Computed values

rhombohedral Al2NP (space group R3m)
functional: HSEsol
calculated widest gap near the Fermi level: 0.207 eV
calculated gap between filled and empty levels: 0.207 eV

wurtzite-derived Zn2PN3
functional: HSE06
calculated widest gap near the Fermi level: 4.147 eV
calculated gap between filled and empty levels: 4.147 eV
experiment: band gap = 3.8 eV (powder, 295 K, diffuse reflectance)

orthorhombic SrHN (space group Cmcm)
functional: optB88-vdW
calculated widest gap near the Fermi level: 1.235 eV
calculated gap between filled and empty levels: 1.235 eV

LiAg2NbSe4 (space group P-42m)
functional: HSE12
calculated widest gap near the Fermi level: 2.332 eV
calculated gap between filled and empty levels: 2.332 eV

indium antimonide-I
functional: HSE06
calculated widest gap near the Fermi level: 0.354 eV
calculated gap between filled and empty levels: 0.354 eV
experiment: band gap = 0.18 eV (zincblende, 298 K)

trigonal ZrHf4SSe9 (space group P3m1), neutral V_Hf (site 1 of 4), 45-atom simulation cell
functional: DD-RSH-CAM
remark: doubtful: the moment doesn't fit the electron count, so bands are partly filled on this k-mesh
calculated widest gap near the Fermi level: 0.232 eV
calculated gap between filled and empty levels: 0.000 eV
net spin moment of the cell: 1.5 μB
largest spin moment on one atom: 0.194 μB

monoclinic In2BaO4 (space group P2_1/m), Pb_In (site 1 of 2), site fraction 1/8
functional: LDA
calculated widest gap near the Fermi level: 1.144 eV
calculated gap between filled and empty levels: 0.000 eV
experiment: undoped In2BaO4 (monoclinic, P21/c): band gap = 2.8 eV (powder, diffuse reflectance)

hexagonal yttrium indium oxide (space group P6_3cm), Ti_In, site fraction 1/6
functional: HSE06
remark: doubtful: the k-mesh, or the interpolation on it, may be too coarse
calculated widest gap near the Fermi level: 3.506 eV
experiment: undoped YInO3 (P63cm): band gap = 3.8 eV (powder, diffuse reflectance edge)

SrY2O4 (space group Cmcm), Ba substituting for Sr, 1 in 4
functional: HSE06
calculated widest gap near the Fermi level: 4.636 eV
calculated gap between filled and empty levels: 4.636 eV
experiment: undoped SrY2O4 (Pnma): band gap = 6.1 eV (vacuum-ultraviolet reflectance)

monoclinic Ga3In2P2Sb3 (space group Cm)
functional: HSE06
calculated widest gap near the Fermi level: 0.591 eV
calculated gap between filled and empty levels: 0.591 eV

ZnGeO3 (space group Pnma), Cu substituting for Ge, 1 in 8
functional: vdW-DF-cx
calculated widest gap near the Fermi level: 1.585 eV
calculated gap between filled and empty levels: 0.127 eV

monoclinic ReLi5O6 (space group C2/m)
functional: GW (G0W0 from r²SCAN)
calculated widest gap near the Fermi level: 4.118 eV
calculated gap between filled and empty levels: 4.118 eV